{"formula": "cadmium manganese oxide (Cd2Mn3O8)", "sg": "C2/m", "xc": "a Pourbaix diagram (r²SCAN+U, with tabulated energies of ions and oxides)", "largest share of its atoms other than O and H that dissolve or leave as gas at pH 14 from 0.6 to 1.5 V [%]": 100, "volume of the solids with oxygen that it turns into where it is least stable at pH 14 from 0.6 to 1.5 V, over its own": 0.00, "largest driving force to decompose in water at pH 14 from 0.6 to 1.5 V [eV per atom]": 0.08}